Simulation summary

Compound	Symmetry	System	Functional	Remark	Result	experiment
tetragonal strontium hafnate	I4/mcm	-2.25% (001) biaxial strain, out-of-plane dimension fixed	HSEsol	-	computed E_gap 5.72 eV	unstrained SrHfO3 (cubic perovskite, Pm-3m): band gap = 6.1 eV
ZrNbH4	R-3m	-	DFT (PBEsol)	-	ρ_calc 6.271 g/cm³; average nearest-neighbour interatomic distance 1.971 Å; length of lattice vector a 3.271 Å; unit-cell parameter c 16.13 Å; mean distance d_avg of the 8 nearest atoms from the Zr site 2.041 Å	-
beta-germanium nitride	-	-	HSE06 hybrid DFT	-	computed lowest direct bandgap 3.238 eV	-
Ga4P3As	Cm	-	DFT (PBE)	-	cell volume per atom 21.5 Å^3/atom	-
Cd3Sn2MgO6	P4mm	-	DFT-LDA	-	formation enthalpy -1.15 eV/atom	-
Hg3Cd3STe5	Pmmm	6 GPa	r2SCAN meta-GGA	-	distance from Cd to its farthest first-shell neighbor 3.034 Å; volume change -8.256 %	-
CuGaW2O8	P2	-	DFT (PBEsol)	without LO-TO splitting	top zone-centre optical mode 851 cm^-1	-
Mn2CoCuGe2	P-6m2	-	MACE-MPA-0 (machine-learned potential)	-	compression modulus 119 GPa	-
2H-WSe2	P63/mmc	-	r²SCAN+rVV10	-	cell volume per atom 20.8 Å^3/atom	volume = 20.15 Å³/atom (diffraction)
Ba2ZrSnO6	P4/mmm	-	DFT (PBEsol)	-	cell volume per atom 14.4 Å^3/atom	-
HfRuB	P-62m	-	MACE-MPA-0 (machine-learned potential)	-	formation enthalpy -0.74 eV/atom	-
rutile titanium dioxide	-	-	DFT (PBE)	-	cell volume per atom 10.7 Å^3/atom	volume = 10.38 Å³/atom (diffraction)
ScAl3O6	P-3m1	-3% (0001) biaxial strain, out-of-plane dimension fixed	DFT (PBEsol)	-	average nearest-neighbour interatomic distance 1.858 Å; min. Al–1NN distance 1.745 Å; distance from Al to its farthest first-shell neighbor 1.971 Å	-
CoNiF4	Cmmm	+3.6% (001) biaxial strain, out-of-plane dimension fixed	LDA (VWN)+U	-	largest on-site spin moment 2.747 Bohr magnetons	-
rhombohedral antimony	R-3m	3 GPa	DFT (PBE)	doubtful	density of states within about 0.2 eV of the Fermi energy 0.116 states/eV per atom	-
BiCuSeO	P4/nmm	-	DFT (PBEsol)	-	cell volume per atom 16.9 Å^3/atom	-